Computed values

CdGeAsSb (space group Cc)
functional: r2SCAN meta-GGA
volume: 28.3 Å³ per atom

TiTe (space group I41md), on the lattice of HfTe
functional: r2SCAN meta-GGA
computed band gap: 0.00 eV

ordered Ga$_{0.8}$Al$_{0.2}$P$_{0.8}$Sb$_{0.2}$ (space group Imm2)
functional: GFN1-xTB (tight binding)
remark: without LO-TO splitting
highest zone-center phonon frequency: 417 cm⁻¹

AgIn$_2$AsS$_2$ (space group I$\bar{4}$m2)
functional: DFT (PBEsol)
lowest optical phonon at the zone centre (negative if imaginary): 37.04 cm⁻¹

Bi$_2$STeCl$_2$ (space group P3m1), +2% axial strain along [0001] at fixed cross-section
functional: rVV10
remark: without LO-TO splitting
highest zone-center phonon frequency: 235 cm⁻¹

HgMn$_3$S$_2$Te$_2$ (space group R3m), using the HgZn$_3$S$_2$Te$_2$ cell parameters
functional: r2SCAN meta-GGA
mean distance to the nearest neighbour: 2.499 Å
mean distance from the Mn site to its 4 nearest neighbours: 2.506 Å

Sr5SSe4 (space group I4/mmm)
functional: DFT (PBEsol)
remark: without LO-TO splitting
highest zone-center phonon frequency: 230 cm⁻¹

ordered Mg$_{0.4}$Cd$_{0.6}$Se$_{0.6}$S$_{0.4}$ (space group Cm)
functional: SCAN+rVV10
remark: doubtful: it includes the strain energy of another functional's geometry
energy of mixing from Mg2Cd3Se5 and Mg2Cd3S5 in the Cm structure: 5.755 meV/atom

beryllium mercury sulfide (BeHgS$_2$) (space group R3m)
functional: DFT (PBEsol)
mean electron effective mass: 0.14 electron masses

aluminum indium gold oxide (AlIn$_2$AuO$_6$) (space group P$\bar{1}$)
functional: DFT (PBEsol)
remark: without LO-TO splitting
highest zone-center phonon frequency: 679 cm⁻¹

ordered RbSe$_{0.75}$S$_{0.25}$ (space group P3m1)
functional: DFT-LDA
elastic constant C13: 11.15 GPa
elastic constant C33: 16.88 GPa
elastic constant C44: 11.98 GPa
Poisson's ratio (Hill average): 0.285
longitudinal speed of sound in a polycrystal: 2.823 km/s
transverse speed of sound in a polycrystal: 1.549 km/s

ordered Cs$_2$Cd$_{0.5}$Hg$_{0.5}$Br (space group Amm2)
functional: BEEF-vdW
density of states within about 0.4 eV of the Fermi level: 0.496 states/eV per atom

LaOBr (space group P4/nmm)
functional: r2SCAN+SOC
computed smallest direct gap: 4.176 eV
observed: optical gap 5.35 eV (powder, diffuse reflectance edge)

La$_5$Au intermetallic (space group P4/mmm)
functional: HSE06 hybrid DFT
density of states within about 0.4 eV of the Fermi level: 1.242 states/eV per atom

Ta4Nb2C3 (space group P3m1)
functional: PET-OMAD-S (machine-learned potential)
shear modulus (Hill average): 95.08 GPa
Young's modulus (Hill average): 248.9 GPa
elastic constant C11: 396.9 GPa
elastic constant C12: 112.0 GPa
elastic constant C13: 137.2 GPa
elastic constant C33: 387.1 GPa

potassium lithium zinc oxide (KLiZnO$_2$) (space group P3m1)
functional: DFT-LDA
remark: doubtful: it includes the strain energy of another functional's geometry
formation energy: -1.74 eV per atom

ordered CuIn$_{0.5}$Al$_{0.5}$S$_2$ (space group I$\bar{4}$2m)
functional: r2SCAN meta-GGA
remark: without LO-TO splitting
highest zone-center phonon frequency: 452 cm⁻¹

ordered MgSi$_{0.5}$Ge$_{0.5}$O$_3$ (space group C2/m)
functional: r2SCAN meta-GGA
volume: 8.6 Å³ per atom

Hf$_2$TiSe$_3$S$_3$ (space group P1)
functional: vdW-DF2
remark: doubtful
mean electron effective mass: 0.85 electron masses

ordered In$_{0.5}$Al$_{0.5}$P$_{0.5}$As$_{0.5}$ (space group R3m), under 3 GPa pressure
functional: optB86b-vdW
computed band gap: 1.35 eV

Mg3Zr2TiN6 (space group C2/m)
functional: HSEsol+SOC
computed smallest direct gap: 2.394 eV

Mg3CdO4 (space group P3m1)
functional: DFT (PBEsol)
mean electron effective mass: 0.32 electron masses

tin platinum sulfide (SnPtS$_4$) (space group Imma)
functional: r2SCAN meta-GGA
mean electron effective mass: 0.45 electron masses

indium monosulfide (space group Pnnm), +1% equibiaxial strain in (001)
functional: r2SCAN meta-GGA
remark: without LO-TO splitting
highest zone-center phonon frequency: 334 cm⁻¹
observed: unstrained InS (Pnnm): highest zone-centre phonon 317.6 cm⁻¹ (single crystal, 300 K, Raman scattering)

CdZn6S7 (space group R3m)
functional: r2SCAN meta-GGA
mean electron effective mass: 0.20 electron masses

ordered NaMg$_{0.5}$Hg$_{0.5}$F$_3$ (space group R3), under uniaxial strain of +1% in the [1$\bar{1}$00] direction
functional: G0W0+BSE
binding energy of the lowest direct exciton: 1.794 eV
energy of the lowest bright exciton: 4.959 eV
refractive index at 589 nm with excitons: 1.524

cesium platinum selenide (Cs$_2$Pt$_3$Se$_4$) (space group Fmmm)
functional: HSE06 hybrid DFT
density: 7.022 g/cm³
mean distance to the nearest neighbour: 2.769 Å
lattice constant a: 6.688 Å
lattice constant b: 11.40 Å
lattice constant c: 14.48 Å
mean distance from Cs to its 15 nearest neighbours: 3.950 Å

copper nickel tin antimonide (Cu$_4$Ni$_2$Sn$_3$Sb$_3$) (space group R32), +1% equibiaxial strain in (11$\bar{2}$0)
functional: HSE06 hybrid DFT
volume: 18.4 Å³ per atom

ordered NbMo$_{0.5}$W$_{0.5}$ (space group Imm2)
functional: RPA@r2SCAN
energy of mixing from NbW and NbMo in the Fd-3m structure: -0.120 meV/atom

NiRh2Al3 (space group P-3m1)
functional: DFT (PBEsol)
resistivity times mean free path, ρλ (along c): 9.443 10⁻¹⁶ Ω m²

ordered Ta$_{0.5}$Nb$_{0.5}$PtS$_3$Se (space group Cm)
functional: rVV10
remark: without LO-TO splitting
highest zone-center phonon frequency: 386 cm⁻¹

Pb$_3$SiO$_8$ (space group R$\bar{3}$)
functional: HSE06 hybrid DFT
computed band gap: 0.48 eV